Calculated properties

Ga5P2AsSb2 in I-4m2, on the lattice of In5P2AsSb2; r2SCAN; mean NN distance: 2.668 Å; average distance from the Ga site to its 4 nearest neighbors: 2.689 Å
wurtzite aluminum phosphide, -2.25% biaxial strain parallel to (0001); PBEsol; theoretical VBM–CBM gap: 1.74 eV [expt.: unstrained AlP (zincblende, F-43m): band gap 2.49 eV (0 K, indirect)]
Sr₄TaNbN₂O₆ in Amm2, orthorhombic; HSE06+BSE (remark: doubtful: the k-mesh, or the interpolation on it, may be too coarse); exciton binding energy (lowest direct state): 0.460 eV; spectral position of the lowest-energy bright exciton: 1.430 eV
α-NbPd₃, -1.2% biaxial strain parallel to (001); PBEsol+DMFT; largest lasting magnetic moment of any d shell in the paramagnetic regime: 0.176 μ_B; maximum equal-time d-shell moment: 1.768 μ_B; quasiparticle mass enhancement: 1.147
CuMnO₂ in P1̄, triclinic, +1% biaxial strain parallel to (001); LDA; largest atomic spin magnetic moment: 3.780 μ_B [expt.: unstrained CuMnO2 (triclinic low-temperature crednerite (C-1 setting), P-1): ordered moment 3.03 μB (for Mn, 4 K, neutron powder diffraction)]
ZrPt₂Se₆ in C2/m, monoclinic, +2.4% biaxial strain parallel to (001), zero out-of-plane strain; HSE06+D3; mean NN distance: 2.531 Å; shortest Pt–neighbor distance in the first coordination shell: 2.468 Å; maximum first-shell Pt–neighbour separation r_max: 2.569 Å
1T-niobium disulfide, uniaxial strain ∥ [112̄0]: +2%; LDA+SOC; mean density of states in a window of roughly ±0.2 eV centred on EF: 0.638 states/eV per atom; mean carrier speed at the Fermi energy: 4.284 10⁵ m/s
C₄H₁₀N₂O₄ in P2₁2₁2₁, orthorhombic; HSE06+D3; effective mass of electrons: 2.96 mₑ